Simulation summary

compound	symmetry	case	theory	remark	result	observed
zinc metasilicate (ZnSiO3)	C2/m	-	DFT-PBEsol	-	computed band gap 2.49 eV	-
Li2AgAuPd2O4	Pmm2	ε_biax = +1% in the (100) plane	PET-OMat-S (machine-learned potential)	-	volume 13.1 Å³ per atom	-
Nb4VSe8	P63/mmc	at a pressure of 2 GPa	r2SCAN+D3(BJ)	-	net magnetic moment 0.14 μB per atom	-
CuAu-I-type MnNi	-	at a pressure of 12 GPa	DFT-PBEsol	-	net magnetic moment 0.00 μB per atom	-
B6N5P	Cm	-	rev-vdW-DF2	-	shortest distance from P to its first shell of neighbours 1.821 Å; longest distance from P to its first shell of neighbours 1.905 Å	-
V6PN2	P-31m	ordered P-31m structure with 67% unlike-atom pairs	MS2	-	density of states within about 0.4 eV of the Fermi level 0.616 states/eV per atom	-
rutile SnO2	P42/mnm	-	DFT-PBEsol	without LO-TO splitting	highest zone-center phonon frequency 734 cm⁻¹	highest zone-centre phonon 781 cm⁻¹ (Raman)
RbCuMnS2	I-4m2	-4.5% (001) biaxial strain, out-of-plane dimension fixed	DFT-PBE	-	largest spin moment on one atom 4.051 μB; energy relative to the unstrained cell 31.15 meV/atom; mean in-plane stress, positive in tension -5.415 GPa	-
ordered In0.75Ga0.25Te	I422	-2.4% [001] uniaxial strain	DFT-PBE	-	volume 31.7 Å³ per atom	-
FeCo2Si6	P-3m1	+1% [0001] uniaxial strain	DFT-PBEsol	-	density of states within about 0.2 eV of the Fermi level 0.521 states/eV per atom; energy relative to the unstrained cell 0.655 meV/atom; uniaxial stress, positive in tension 1.746 GPa	-
LiCuCl2	R-3m	at a pressure of 6 GPa	r2SCAN+D3(BJ)	-	mean electron effective mass 0.42 electron masses	-
RuNiAl2	P4/mmm	-	DFT (LDA)	-	density of states within about 0.2 eV of the Fermi level 0.238 states/eV per atom; mean Fermi velocity 6.150 10⁵ m/s	-
Mn2CoCuSb2	P-4m2	ε_biax = +1.5% in the (100) plane	MACE-MPA-0 (machine-learned potential)	-	energy relative to the unstrained cell 3.729 meV/atom; mean in-plane stress, positive in tension 2.173 GPa	-
ordered Ge0.125Si0.875C	P3m1	-1.5% [0001] uniaxial strain	GFN1-xTB (tight binding)	-	hole mass (harmonic mean over directions) 0.888 m_e; energy relative to the unstrained cell 3.436 meV/atom; uniaxial stress, positive in tension -6.457 GPa	-
Co3Pt2Ni3	P4mm	-	MACE-MPA-0 (machine-learned potential)	-	elastic constant C44 134.3 GPa	-
Ba2ScNbO6	P4/mmm	-	DFT-r2SCAN	-	volume 14.1 Å³ per atom	-
ordered W0.6Mo0.4Si2	C2/m	-1% [001] uniaxial strain	PET-OMAD-S (machine-learned potential)	-	energy relative to the unstrained cell 1.498 meV/atom; uniaxial stress, positive in tension -3.656 GPa	-
MnHfO2Br2	Cmm2	-	rev-vdW-DF2	-	density 5.801 g/cm³; mean distance to the nearest neighbour 2.256 Å; lattice constant a 7.142 Å; lattice constant b 7.932 Å; lattice constant c 8.594 Å; mean distance from the Hf site to its 4 nearest neighbours 2.053 Å	-
TiWAl2Co2	P-4m2	-	DFT-PBE	-	formation energy -0.24 eV per atom	-
Ba2PbHf3O9	P4/mmm	-	DFT-PBE	-	density 8.769 g/cm³; mean distance to the nearest neighbour 2.260 Å; lattice constant a 4.186 Å; lattice constant c 12.55 Å; mean distance from the Pb site to its 12 nearest neighbours 2.949 Å	-
ordered Na0.5Li0.5NbO3	R3	-	PBE0@PBE	-	computed band gap 5.92 eV	-
AgIn5Te8	C2	at a pressure of 1 GPa	PET-OMat-S (machine-learned potential)	-	volume 35.4 Å³ per atom	-
ordered Hf0.5Zr0.5O2	Pmmn	+1% [100] uniaxial strain	HSE06@PBE	-	computed smallest direct gap 6.178 eV	-
Au2Al	P63/mmc	-	DFT-r2SCAN	-	formation energy -0.24 eV per atom	Au2Al (γ): formation enthalpy -104.7 kJ/mol